Computed values

According to MACE-MPA-0 (machine-learned potential), SnGe2SiO8 (space group P2/m) has a formation energy of -1.97 eV per atom.

At the PBEsol level, TaAg3Zn2 (space group P4/mmm, no. 123) shows a calculated band-gap energy of 0.00 eV.

At the PET-OMat-S (machine-learned potential) level, Sr3Al2As3P (space group C2) shows a minimum optical phonon frequency ω_min at the Γ point (imaginary modes negative) of 55.81 cm⁻¹.

According to PBEsol, BaB2SiO6 (space group R-3, no. 148) has a formation energy of -2.78 eV per atom.

At the r2SCAN level, MgCdZnS3 (space group Cm, no. 8) shows a mean atomic volume of 22.4 Å³/atom.

At the TPSS level, ZrGeO4 (space group I41/a, no. 88) (biaxially strained by +1.5% in the (001) plane) shows a calculated minimum direct band gap of 4.076 eV.

According to AM05, SrAl2Te2Se2 (space group Pnc2, no. 30) has a hole conductivity effective mass (directional harmonic mean) of 0.669 m_0 and a mixing enthalpy with respect to P4/nbm SrAl2Te4 and P4/nbm SrAl2Se4 of 18.17 meV atom⁻¹.

At the HSE06 level, SrCaRh2Zn (space group Imm2) shows a mean atomic volume of 21.4 Å³/atom.

Experiment gives ScAg (Pm-3m) a = 3.412 Å (diffraction). According to PBEsol, B2 ScAg (space group Pm-3m) has an a of 3.383 angstrom, a ρ of 6.552 g/cm^3, an average nearest-neighbor distance of 2.930 angstrom and an average distance d_avg from Ag to the 8 nearest atoms of 2.930 angstrom.

According to r2SCAN, CdZrPbO5 (space group P-1, no. 2) has a formation energy of -2.01 eV per atom.

According to rVV10, AsPO2F6 (space group P-1) has a mean atomic volume of 13.2 Å³/atom.

According to LDA, CsSrH2F (space group P4/mmm, no. 123) (biaxially strained by +3% in the (001) plane) (remark: without LO-TO splitting) has a top zone-centre optical mode of 1001 cm⁻¹.

At the PBEsol level, CoCuAl (space group I4mm) (-1.2% uniaxial strain along [110]) (remark: without LO-TO splitting) shows a top zone-centre optical mode of 331 cm⁻¹.

At the HSE06 level, Ti2Co3NiAl6 (space group I4mm, no. 107) (at a pressure of 1.5 GPa) shows a DOS within ~0.4 eV of E_F of 0.331 states/eV per atom.

According to r2SCAN+D3(BJ), Sc3CdGa2 (space group P4/mmm, no. 123) has a formation energy of -0.58 eV per atom.

According to r2SCAN, MoRu2 (space group I4/mmm, no. 139) has a mean atomic volume of 14.3 Å³/atom.

At the r2SCAN level, ZrO (space group P4/nmm) shows a minimum optical phonon frequency ω_min at the Γ point (imaginary modes negative) of 166.2 cm⁻¹.

According to PET-OMAD-S (machine-learned potential), Ti5W3 (space group P4/mmm, no. 123) has a minimum optical phonon frequency ω_min at the Γ point (imaginary modes negative) of 42.26 cm⁻¹.

At the r2SCAN+SOC level, Sc4BiSb3 (space group Cmmm, no. 65) shows a mean atomic volume of 25.8 Å³/atom.

According to r2SCAN, TiCr5Ga2 (space group P-4m2) has a minimum optical phonon frequency ω_min at the Γ point (imaginary modes negative) of 116.0 cm⁻¹.

At the MS2 level, half-Heusler ScPtSn shows a DOS within ~0.2 eV of E_F of 0.838 states/eV per atom and a ⟨v_F⟩ of 3.841 10⁵ m/s.

Measurements on Al2Te3 (phase not stated) find a formation enthalpy of -78 kcal/mol (298 K, combustion microbomb calorimetry). According to r2SCAN+D3(BJ), Al2Te3 (space group Cc, no. 9) (remark: doubtful: it includes the strain energy of another functional's geometry) has a formation energy of -0.52 eV per atom.

According to r2SCAN, MgYAgCu (space group F-43m, no. 216) has an a of 6.805 angstrom, a ρ of 5.999 g/cm^3 and an average nearest-neighbor distance of 2.947 angstrom.

At the PET-OMAD-S (machine-learned potential) level, W3Mo (space group P4/mmm, no. 123) (remark: without LO-TO splitting) shows a top zone-centre optical mode of 233 cm⁻¹.

According to r2SCAN, AlGaTe5 (space group I-4) has a formation energy of -0.35 eV per atom.

At the PET-MAD-S 1.6 (machine-learned potential) level, SrCu2Al (space group R-3m, no. 166) (remark: without LO-TO splitting) shows a top zone-centre optical mode of 322 cm⁻¹.

At the PBEsol+DMFT level, Ba2InRh3O8 (space group R3m, no. 160) shows a calculated band-gap energy of 2.21 eV.

At the PBEsol level, InNiSb (space group F-43m, no. 216) shows a DOS within ~0.2 eV of E_F of 0.365 states/eV per atom, a ⟨v_F⟩ of 7.487 10⁵ m/s, a shear modulus (VRH average) of 37.45 GPa, an E_VRH of 99.43 GPa, an elastic stiffness coefficient c11 of 157.5 GPa and an elastic stiffness coefficient c12 of 65.47 GPa.

As measured, In2S3 (R-3c) has a volume of 21.83 Å³/atom (diffraction). According to PBEsol, In2S3 (space group Imm2, no. 44) has a mean atomic volume of 25.6 Å³/atom.

According to PBEsol, Zn3CdSSe2Te (space group P1, no. 1) has a longitudinal wave speed c_L in a polycrystal of 4.139 km s⁻¹, a polycrystalline transverse sound velocity of 2.122 km s⁻¹ and a Debye temperature from elastic wave velocities of 244.8 K.

At the r2SCAN+rVV10 level, MgV2Rh3 (space group P4/mmm, no. 123) (in the unit cell of MgTi2Rh3) shows a net magnetic moment μ of 0.51 μB per atom.

According to PBEsol, VIrAl2 (space group P4/mmm, no. 123) has a bulk elastic modulus of 194 GPa.